When Cd₂Al₄Se₃S₅ (space group Cm) is calculated with PET-MAD-S 1.6 (machine-learned potential), the formation energy is -1.07 eV/atom.
When unstrained VOCl (orthorhombic, Pmmn) is measured, the ordered moment is 1.48 μB (for V, 4 K). We ran r2SCAN+D3(BJ)-ATM on vanadium(III) oxide chloride (space group Pmmn) (at a (001) biaxial strain of +1.5%) and found that its largest atomic spin magnetic moment is 1.539 μ_B.
We ran LDA on a 2D slab of In₄Se₃S (space group C2/m) (1 monolayer) (remark: doubtful) and found that its electron affinity is 4.78 eV.
Experiment gives bulk Au (Fm-3m) a band gap of 0 eV (a metal, no gap). When the (110) gold surface (thickness t = 4.3 Å) is calculated with PW91, the calculated VBM–CBM gap is 0.00 eV.
We ran MACE-MPA-0 (machine-learned potential) on PdNiGe (space group Amm2) and found that its formation energy is -0.40 eV/atom.
When the neutral point defect S_{Sn} in kesterite copper zinc tin sulfide (32-atom supercell) is calculated with PBE+D3, the calculated HOMO-LUMO gap is 0.000 eV.
We ran GGA-PBE on a neutral Cu interstitial in SrCeO3 (space group P3m1) (under -1.5% of biaxial strain in the (0001) plane (on the ordered crystal's own axes), 45-atom cell) and found that its total spin moment m_s of the cell is 1 μ_B and its largest atomic spin magnetic moment is 0.152 μ_B.
When a neutral Ca vacancy in SrCaF4 (space group P4/mmm) (48-atom cell) is calculated with GGA-PBEsol, the calculated largest gap near E_F is 7.020 eV and the calculated HOMO-LUMO gap is 0.000 eV.
When the (110) zinc blende indium(III) nitride surface (thickness t = 8.8 Å) is calculated with GGA-PBEsol, the average nearest-neighbor distance is 2.111 angstrom, the slab thickness d between the centres of the outermost atoms is 7.143 angstrom and the minimum distance between any two atoms is 2.054 angstrom.
When the (101̄0) AuAgSn₂ surface (space group P3̄m1) (thickness t = 14.9 Å) is calculated with LDA, the average nearest-neighbor distance is 2.750 angstrom, the slab thickness d between the centres of the outermost atoms is 13.20 angstrom and the minimum distance between any two atoms is 2.724 angstrom.
When In₃GaP₄ (space group Amm2) is calculated with MACE-MPA-0 (machine-learned potential), the formation energy is -0.26 eV/atom.
We ran r²SCAN on KLaZr2O6 (space group I-42m) and found that its atomic volume is 13.9 A^3/atom.
When the (100) TaNbN surface (space group P4/nmm) (thickness t = 4.7 Å) is calculated with MACE-MPA-0 (machine-learned potential), the E_surf is 2.12 J/m^2.
We ran RPBE on the point defect As_{Te} (site 1 of 4) in Sb₄SeSTe₄ (space group P1) (1 out of 12) and found that its calculated largest gap near E_F is 0.321 eV and its calculated HOMO-LUMO gap is 0.000 eV.
When the (10-10) surface of Hf2TiC3 (space group P-3m1) (8.3 Å film) is calculated with GGA-PBEsol, the workfunction is 3.68 eV.
When Sn₃Se₂S₄ (space group P1̄) is calculated with PBE+D3(BJ), the formation energy is -0.49 eV/atom.
When a neutral Li interstitial in LiFeAs (space group P4/nmm) (24-atom cell, from the pure elements) is calculated with SevenNet-l3i5 (machine-learned potential) (remark: doubtful: it relaxed to a cell whose proportions differ from the given one's by over 8%), the E_form is 0.46 eV.
We ran PET-OMat-S (machine-learned potential) on the (100) orthorhombic magnesium germanium nitride surface (space group Pna2₁) (thickness t = 5.5 Å) and found that its E_surf is 1.47 J/m^2.
We ran GGA-PBEsol on the point defect Pb_{Al} (next to 4 Pt) in Pt₃CuAl₈ (space group Cmmm) (1 out of 16) (remark: doubtful) and found that its ΔE_sub is 1.85 eV.
We ran GGA-PBE on ScGaIn2O6 (space group R3) and found that its calculated VBM–CBM gap is 2.25 eV.
When the point defect N_{O} (3-fold site) in zirconium germanate (space group F222) (at a (110) biaxial strain of +1.5% (ordered structure's axes), site fraction 1/20) is calculated with LDA, the ΔE_sub is 5.45 eV.
We ran GGA-PBE on a sheet of VMo2ReS8 and found that its ionization energy is 5.74 eV.
When YFe₂Si₂ (space group I4/mmm) is calculated with GGA-PBEsol, the atomic volume is 14.5 A^3/atom.
When the (112̄0) Ga₃AlN₄ surface (space group P3m1) (thickness t = 4.8 Å) is calculated with GGA-PBE, the electron affinity is 4.17 eV.
We ran GGA-PBE on the (112̄0) Hf₃N₂ surface (space group R3m) (thickness t = 6.4 Å) and found that its average DOS within approximately ±0.2 eV of the Fermi level is 0.772 states/eV per atom.
We ran LDA on the (010) Ta₂WMo₂ surface (space group Fmmm) (thickness t = 6.8 Å) and found that its workfunction is 4.70 eV.
When a 2D slab of Ga₂TeSe (space group R3m) (3 ML) is calculated with LDA (remark: doubtful), the ionization energy is 4.75 eV.
We ran GGA-PBEsol on the (100) diplatinum silicide surface (space group I4/mmm) (thickness t = 7.9 Å) and found that its average nearest-neighbor distance is 2.431 angstrom, its slab thickness d between the centres of the outermost atoms is 5.985 angstrom and its minimum distance between any two atoms is 2.409 angstrom.
Measurements on InAs (F-43m) find a shear modulus of 29.5 GPa (isotropic average of measured elastic constants), a Young's modulus of 76 GPa (polycrystal), a C11 of 83.29 GPa, a C12 of 45.26 GPa (zincblende, 298 K, n-type, ultrasound), a C44 of 39.59 GPa and a Poisson's ratio of 0.28 (polycrystal). We ran PET-OMat-S (machine-learned potential) on indium(III) arsenide and found that its VRH shear modulus G is 25.97 GPa, its modulus of elasticity (Hill average) is 66.21 GPa, its elastic stiffness c11 is 72.06 GPa, its elastic stiffness c12 is 37.46 GPa, its elastic stiffness c44 is 34.10 GPa and its Poisson's ratio (Hill) is 0.275.
We ran PBE+D3(BJ) on the neutral point defect Nᵢ in InGa₃Al₂N₆ (space group P3m1) (36-atom supercell) and found that its total spin moment m_s of the cell is 1 μ_B and its largest atomic spin magnetic moment is 0.223 μ_B.
When the neutral point defect Cᵢ in Zr₃C₂ (space group R3̄c) (supercell of 30 atoms, under carbon-rich conditions) is calculated with MACE-MPA-0 (machine-learned potential), the E_form is -1.17 eV.
We ran PET-MAD-S 1.6 (machine-learned potential) on a neutral Si vacancy (site 2 of 3) in SiC (space group C2) (30-atom cell, C-rich) and found that its E_form is 1.34 eV.